DFT results

| formula | space group | system | method | remark | result | experiment |
|---|---|---|---|---|---|---|
| Ge3N4 | I-43d | neutral N vacancy, 28-atom cell, N-rich | DFT (LDA) | doubtful: it includes the strain energy of another functional's geometry | formation energy 3.33 eV | - |
| orthorhombic Mg6GaSb | Pmm2 | silicon at the antimony position, on 1 of 4 sublattice sites | DFT (PBEsol) | - | substitution energy 0.64 eV | - |
| Bi5SbSeTe8 | - | neutral selenium-on-tellurium antisite defect (site 2 of 8) in a sheet, vs. pure elements, 30 atoms/cell | DFT (PBEsol) | - | formation energy -0.13 eV | - |
| orthorhombic HfGeTe4 | Cmc21 | - | PET-OMat-S (machine-learned potential) | - | volume 31.0 Å³ per atom | volume = 29.03 Å³/atom (290 K, diffraction) |
| trigonal TaSiC2 | P3m1 | (11-20) slab, d_slab = 9.7 Å | DFT (PBE) | - | mean distance to the nearest neighbour 1.922 Å; distance between the film's outermost nuclei 8.291 Å; shortest distance between two atoms 1.817 Å | - |
| InGaPAs | R3m | neutral Ga vacancy, 28-atom cell, from the pure elements | SevenNet-0 (machine-learned potential) | - | formation energy 2.24 eV | - |
| vacancy-ordered double perovskite Cs2SnCl6 | Fm-3m | - | PBE0@PBE | - | computed widest gap near the Fermi level 4.731 eV; computed gap between filled and empty levels 4.731 eV | optical gap = 4.89 eV (powder, diffuse reflectance) |
| monoclinic TaWMoS6 | Cm | two-dimensional structure, 1 monolayer | SevenNet-l3i5 (machine-learned potential) | doubtful: it includes the strain energy of another functional's geometry | formation energy -0.91 eV per atom | - |
| hexagonal Cu2GaBi | P-6m2 | (11-20) slab, d_slab = 8.1 Å | DFT (PBEsol) | - | surface energy 0.82 J/m² | - |
| cubic Ag4LiZn3 | Im-3m | - | DFT (PBEsol) | - | formation energy -0.13 eV per atom | - |
| tetragonal TaSTe | I-4m2 | neutral tantalum vacancy defect, vs. pure elements, 24 atoms/cell | DFT (LDA) | doubtful: it includes the strain energy of another functional's geometry | formation energy 2.76 eV | - |
| Sb4Se3S3 | P2/m | sheet, 1 layer | hybrid DFT (HSE06) | - | computed smallest direct gap 1.270 eV | Sb4Se3S3 (alloy, Pnma): band gap = 1.33 eV (nanostructure, optical absorption) |
| Cu3Au-type MnPt3 | - | (111) slab, d_slab = 11.3 Å | DFT (PBE) | - | work function 5.17 eV | - |
| rhombohedral ordered Cd0.2Zn0.8S | R3m | (11-20) slab, d_slab = 7.7 Å | DFT (PBE) | - | electron affinity 3.30 eV | - |
| monoclinic ordered Ga0.5Al0.5As | Cm | (010) slab, d_slab = 8.0 Å | DFT (PBEsol) | - | surface energy 0.66 J/m² | - |
| orthorhombic GeC3 | Imm2 | - | DFT (PBEsol) | - | lattice constant a 2.830 Å; lattice constant b 9.670 Å; lattice constant c 5.048 Å; density 5.224 g/cm³; mean distance to the nearest neighbour 1.634 Å; shortest distance between two atoms 1.523 Å | - |
| Au | - | - | PBE+SOC | - | density of states within about 0.2 eV of the Fermi level 0.298 states/eV per atom; mean Fermi velocity 12.80 10⁵ m/s | - |
| GaP | - | - | SevenNet-0 (machine-learned potential) | - | bulk modulus 71 GPa | bulk modulus = 91 GPa (zincblende) |
| monoclinic Hf2Zr2Nb2C3N3 | Pm | - | DFT (PBEsol) | - | mean distance from Hf to its 6 nearest neighbours 2.263 Å; mean distance from Zr to its 6 nearest neighbours 2.275 Å | - |
| hexagonal ordered In0.5Ga0.5Se | P63mc | two-dimensional structure, number of layers: 3 | DFT (LDA) | doubtful | ionization potential 5.27 eV | - |
| MnP-type NiSi | Pnma | (001) surface, 8.4 Å film | DFT (PBE) | - | density of states within about 0.2 eV of the Fermi level 0.504 states/eV per atom | - |
| orthorhombic Ti2Ta2NbVC6 | Amm2 | neutral carbon vacancy defect (site 2 of 6), vs. pure elements, 24 atoms/cell | DFT (PBEsol) | doubtful: it relaxed to a cell whose proportions differ from the given one's by over 8% | formation energy 0.14 eV | - |
| monoclinic ordered Mg0.75Cd0.25O | C2/m | (010) slab, d_slab = 4.6 Å | DFT (PBE) | doubtful: the gap is so narrow that the bands may be crossed or inverted | computed smallest direct gap 0.145 eV | - |
| MgO | - | neutral magnesium vacancy defect, in the magnesium-rich limit, using a cell of 32 atoms | r²SCAN+D4 | - | formation energy 9.41 eV | - |